Calculated properties

hafnium germanate (#113), -1.2% biaxial strain parallel to (001)
functional: PBE0@PBE
calculated E_gap: 5.3 eV

CdIr₃N (#221)
functional: PET-OMat-S (machine-learned potential)
Hill-averaged shear modulus GH: 64.46 GPa
polycrystalline Young's modulus (Hill): 177.0 GPa
single-crystal elastic constant C11: 324.5 GPa
single-crystal elastic constant C12: 186.5 GPa
single-crystal elastic constant C44: 61.60 GPa
VRH Poisson's ratio: 0.373

ordered MnSe₀.₂₅Te₀.₇₅ (#99), -0.5% biaxial strain parallel to (001)
functional: DFT (LDA)
max. atomic spin moment ms: 3.355 μB

N₂OTi₂ (#36)
functional: HSEsol
calculated E_gap: 3.2 eV

tetragonal rutile tin(IV) oxide, +1% biaxial strain parallel to (110)
functional: SevenNet-0 (machine-learned potential)
volume per atom: 13 Å³/atom
measured: unstrained SnO2 (P42/mnm): volume 11.91 Å³/atom (diffraction)

ordered LiTa₀.₅Nb₀.₅O₃ (#83)
functional: DFT (r2SCAN)
calculated E_gap: 2.4 eV

CIn₄N₃ (#221), keeping the Zr₄CN₃ lattice
functional: TPSS
DOS within ~0.2 eV of EF: 0.312 states/eV per atom

Fe3Co2Ni (Cmmm)
functional: DFT-PBE
DOS within ~0.2 eV of EF: 0.993 states/eV per atom
spin polarisation in the vicinity of the Fermi level: -72.65 %
max. atomic spin moment ms: 2.751 μB

arsenic (#64)
functional: LDA (VWN)
calculated E_gap: 0.0 eV
measured: band gap 0.3 eV (orthorhombic, approximate, electrical gap, conductivity vs temperature)

magnesium titanium trioxide (#99), at p = 10 GPa
functional: hybrid DFT (HSE06)
calculated E_gap: 4.4 eV
measured: MgTiO3 (geikielite, R-3) at ambient pressure: band gap 3.7 eV

Na2BaSnO4 (P-6m2)
functional: MACE-MPA-0 (machine-learned potential)
lowest Γ-point phonon frequency excluding acoustic modes (imaginary reported as negative): 38.02 1/cm

zinc-blende HgSe (F-43m)
functional: DFT (r2SCAN)
volume per atom: 30 Å³/atom
measured: volume 28.07 Å³/atom (diffraction)

Ba₂BiO₆Ta (#14)
functional: vdW-DF-C09
E_f: -2.7 eV/atom

carborundum (#156)
functional: PET-MAD-S 1.6 (machine-learned potential)
E_f: -0.3 eV/atom
measured: SiC (cubic, F-43m): formation enthalpy -65 kJ/mol, or -0.337 eV/atom

SrGaAl2Si (P-3m1), -2% uniaxial strain along [1-100]
functional: DFT (r2SCAN)
lattice parameter along the a axis: 4.116 Å
c: 15.49 Å
calculated density: 3.445 g/cm3
avg. NN distance rNN: 2.675 Å
distance from aluminum to the closest atom in its first coordination shell: 2.525 Å
first-shell Al bond distance (max.): 2.947 Å

ordered Mg₀.₇₅Zn₀.₂₅O (#12)
functional: optB88-vdW
remark: without LO-TO splitting
highest Γ-point phonon frequency: 550 1/cm

Co₃Ta (#166), at p = 10 GPa
functional: EAM (force field)
volume per atom: 12 Å³/atom
measured: Co3Ta (R-3m) at ambient pressure: volume 12.21 Å³/atom (diffraction)

ScCo4Al8 (I4/mmm), -0.8% biaxial strain in the (110) plane
functional: DFT (LDA)
DOS within ~0.4 eV of EF: 0.655 states/eV per atom

V4Co3Ni5Sn4 (P-43m)
functional: SevenNet-0 (machine-learned potential)
volume per atom: 14 Å³/atom

ZnBi2Te4, sheet, +1.2% biaxial strain in its plane
functional: GLLB-SC
calculated minimum direct energy gap: 1.578 eV

Lu2Ni12P7 (P-6), +3% biaxial strain in the (0001) plane
functional: PET-OMAD-S (machine-learned potential)
strain energy: 16.08 meV atom⁻¹
mean in-plane stress (negative in compression): 6.757 GPa

As₂CCa₃Hf (#187)
functional: MACE-MPA-0 (machine-learned potential)
lowest Γ-point phonon frequency excluding acoustic modes (imaginary reported as negative): 13.65 1/cm

Ti2Si3C5 (R3m)
functional: DFT (r2SCAN)
E_f: -0.3 eV/atom

C₅HfNbTa₃ (#107)
functional: SevenNet-l3i5 (machine-learned potential)
lowest Γ-point phonon frequency excluding acoustic modes (imaginary reported as negative): 75.65 1/cm